Benchmark for CrVO4-type FePO4

Néel temperature
- calculated, r2SCAN+U: 57 K
- expt.: 56.5 K (by SQUID magnetometry, on a powder)

Bulk modulus
- calculated, r2SCAN+U: 111 GPa
- expt.: 104 GPa (high-pressure neutron powder diffraction)

Density
- calculated, r2SCAN+U: 3.85 g/cm³
- calculated, r²SCAN: 3.86 g/cm³
- calculated, r2SCAN+rVV10: 3.92 g/cm³
- calculated, r2SCAN+U+rVV10: 3.91 g/cm³
- calculated, GGA-PBEsol: 3.876 g/cm³
- calculated, GGA-PBE: 3.694 g/cm³
- calculated, HSE: 3.84 g/cm³
- expt.: 3.86 g/cm³ (ε, orthorhombic, CrVO4 type, 298 K, average of several determinations, X-ray crystal structure)
- expt.: 3.84 g/cm³ (ε, metastable high-pressure polymorph)